Simulation summary

Compound  Symmetry  Case  experimental value  Theory  Remark  Result
Hf18Si11N31  P-62m  -  -  r2SCAN meta-GGA  -  atomic volume 11.9 Å^3/atom
ScSb3O6(PO4)2  R-3m  -  -  r2SCAN+rVV10  -  shear modulus G 70 GPa; tensile modulus 179 GPa
PbNd6O20P4(-211) surface  P-1  against: InP  -  r2SCAN meta-GGA  4f levels left out  VBM depth below vacuum (semi-local functional) 6.66 eV
TaLi3O4  C2/m  -  -  r2SCAN meta-GGA  -  volumetric mass density 5.90 g/cm3; energy relative to competing phases 8 meV per atom; cohesive energy (E_coh) 5.71 eV per atom
ScKF4  Cmcm  -  -  r2SCAN meta-GGA  -  volumetric mass density 2.64 g/cm3; cohesive energy (E_coh) 5.28 eV per atom
ZrSeS  F-43m  -  ZrSeS (alloy, P-3m1): band gap = 1.32 eV (optical absorption)  HSE06 hybrid DFT  -  calculated bandgap energy 0.82 eV
PdO2(111) surface  Pa-3  slab: large  -  RPBE  -  RPBE-calculated hydrogen adsorption energy ΔE_H* -1.84 eV
GeSi14C15  Cm  -  -  HSE06 hybrid DFT  -  calculated bandgap energy 2.80 eV